First-principles data

HSE06 gives the point defect La_Sr in Sr2Cu3InSn4 [No. 21] (substituted fraction x = 1/6) a DOS within ~0.4 eV of EF of 0.237 states/eV per atom.
r²SCAN gives the point defect C_N (site 4 of 8) in NbMo3N4 [No. 156] (with 12.5% carbon) an a of 2.881 Å, a unit-cell edge length c of 22.91 Å, an average distance from the impurity site to the 6 nearest atoms of 2.211 Å and a volumetric strain based on volume per atom of 0.985 %.
r²SCAN gives P substituting for Se (site 1 of 2) in BaGa2Se4 [Cccm] (1 in 16) a M_tot per cell of 1 Bohr magnetons and a maximum local spin moment of 0.449 Bohr magnetons.
PBEsol+D3(BJ) gives the (100) surface of BaSe2S [No. 113] (film 10.6 angstroms in thickness) (remark: doubtful: it includes the strain energy of another functional's geometry) a surface energy γ of 0.63 J/m^2.
LAK predicts that the point defect Sb_Te^× (6-fold site) in a sheet of ordered BiSbSe1.5Te1.5 (cell size N_atoms = 20) has a conduction band minimum below the vacuum level of 4.87 eV.
r²SCAN predicts that the point defect Sn_Al (next to 3 Ag and 9 Al) in AgCu3Al3 [No. 160] (with 16.7% tin) has a DOS within ~0.4 eV of EF of 0.302 states/eV per atom.
rev-vdW-DF2 predicts that a neutral K-on-Cs antisite in Cs2K2CdP2 [R-3m] (49-atom cell) has a computed largest gap near EF of 0.556 eV and a computed HOMO-LUMO gap of 0.556 eV.
DD-r²SCANH predicts that Bi3SbS2Se4 [Pm] has a computed electronic band gap of 1.04 eV.
PBEsol predicts that La4GaSb [No. 15] has a DOS within ~0.4 eV of EF of 1.081 states/eV per atom, a G_VRH of 21.52 GPa, a polycrystalline Young's modulus (Hill) of 55.94 GPa, a ν (Hill average) of 0.299, a polycrystalline longitudinal elastic wave velocity vl of 3.285 km/s and a transverse acoustic velocity vT in polycrystalline form of 1.758 km/s.
r²SCAN+SOC gives Al substituting for Ga (site 2 of 5) in Ba2CuGa7 [Cmm2] (1 in 21) (remark: doubtful) a DOS within ~0.4 eV of EF of 0.331 states/eV per atom.
LDA predicts that the (11-20) surface of InGaO2 [R-3m] (4.5 Å film) has a VBM depth below vacuum of 4.64 eV.
G0W0+BSE predicts that Sr3TaNbO8 [No. 160] has a binding energy Eb of the lowest-energy direct exciton of 0.796 eV, a spectral position of the lowest-energy bright exciton of 5.680 eV, a reflectance R at λ = 589 nm of 9.669 % and a n(589 nm) of 1.903.
WC predicts that the (010) surface of InAl2AsSb2 [No. 44] (film 19.4 angstroms in thickness) has a VBM depth below vacuum of 4.75 eV.
HSE06 predicts that Mn substituting for Ru in SrRu2O6 [P-31m] (1 in 6) has a computed HOMO-LUMO gap of 0.060 eV, a M_tot per cell of 1 Bohr magnetons and a maximum local spin moment of 2.720 Bohr magnetons.
rev-vdW-DF2 predicts that a freestanding sheet of ordered PtS0.5SeTe0.5 [No. 4] (2-layer) has a computed minimum direct band gap of 1.169 eV.
Experimentally, MgS (Fm-3m) has a volume of 17.61 Å³/atom (diffraction). MS1 gives MgS [No. 8] a V/N of 22.8 Å³/atom.
BEEF-vdW gives the point defect Lu_In in CuInTe2 [No. 122] (substituted fraction x = 1/8) (remark: doubtful: it includes the strain energy of another functional's geometry) an energy of substitution of -1.52 eV.
PBEsol predicts that the point defect Lu_In in Pd3In [No. 221] (substituted fraction x = 1/8) has a DOS within ~0.4 eV of EF of 0.731 states/eV per atom.
LDA predicts that the (110) surface of Ba2IrAuGe [No. 129] (film 8.7 angstroms in thickness) has an electron work function of 2.18 eV.
PBEsol predicts that Cs2InCrI5Cl [No. 107] (remark: not the ground state) has a me* of 0.32 m_0.
HSE06 predicts that the point defect Va_C^× in NbV2C2 [No. 166] (cell size N_atoms = 35) has a DOS within ~0.4 eV of EF of 0.342 states/eV per atom.
LDA predicts that ScSnO2 [No. 166] has a computed electronic band gap of 0.00 eV.
r²SCAN gives ordered TaPtSi0.75Ge0.25 [No. 6] a mass per unit volume of 15.01 g cm⁻³, an average nearest-neighbor distance ⟨dNN⟩ of 2.476 Å, an a of 6.462 Å, a lattice constant b of 3.814 Å, a unit-cell edge length c of 7.456 Å and a conventional unit-cell parameter β of 90.15 deg.
PBEsol predicts that the (001) surface of YbFe4Ge2 [P42/mnm] (9.4 Å film) has a surface energy γ of 2.22 J/m^2.
PBEsol gives Co3Ga2Al2 [R-3m] a DOS within ~0.2 eV of EF of 0.704 states/eV per atom, a G_VRH of 75.67 GPa, a polycrystalline Young's modulus (Hill) of 196.2 GPa, a second-order elastic constant C11 of 290.7 GPa, a second-order elastic constant C12 of 109.2 GPa and a second-order elastic constant C13 of 86.16 GPa.
r²SCAN+SOC gives the point defect P_Se (site 4 of 4) in a sheet of Zr3TaSe8 (with 6.25% phosphorus) a DOS within ~0.4 eV of EF of 0.265 states/eV per atom.
PBEsol predicts that the point defect Ge_Sb in ZrPd2Sb [No. 194] (substituted fraction x = 1/8) has an energy of substitution of -0.04 eV.
r²SCAN gives the point defect Bi_Pb (next to 5 S and 1 Se) in ordered PbS0.75Se0.25 [No. 65] (substituted fraction x = 1/16) an a of 8.569 Å, a lattice constant b of 12.05 Å, a unit-cell edge length c of 4.231 Å, an average distance from the impurity site to the 6 nearest atoms of 2.912 Å and a volumetric strain based on volume per atom of -0.150 %.
PBEsol predicts that the (110) surface of Heusler TiFe2Al (film 8.1 angstroms in thickness) has an electron work function of 4.66 eV.
HSE12s gives the point defect Al_Ga (site 2 of 3) in Y2RuNi3Ga4 [No. 115] (substituted fraction x = 1/16) a DOS within ~0.4 eV of EF of 0.411 states/eV per atom.
PBEsol predicts that In4Al3P5Sb2 [No. 8] (remark: doubtful: it relaxed to a cell whose proportions differ from the given one's by over 8%) has a computed largest gap near EF of 0.489 eV and a computed HOMO-LUMO gap of 0.489 eV.
LDA predicts that Ta5W6Mo [No. 71] (remark: doubtful: it includes the strain energy of another functional's geometry) has a ΔHf of -0.10 eV atom⁻¹.